Calculated properties

crystal  symmetry  case  functional  result  observed
TaHfCN  No. 1  Bi at the Hf position (BiHf) (site 2 of 3), 1 out of 6  DFT-PBE  mean density of states in a window of roughly ±0.4 eV centred on E_F 0.281 states/eV per atom  -
(010) ordered In0.25Al0.75As surface  No. 8  8.2 Å thick film  HSE06@PBE  calculated bandgap 1.80 eV  -
(10-10) α-Y surface  -  15.6 Å thick film  DFT (LDA)  workfunction 3.41 eV  Y (P63/mmc): work function = 3.1 eV (photoelectric measurement)
geikielite (TiMgO3)  -  (0001) surface, 18.5 Å thick film  PBE+U  electron affinity 1.64 eV  -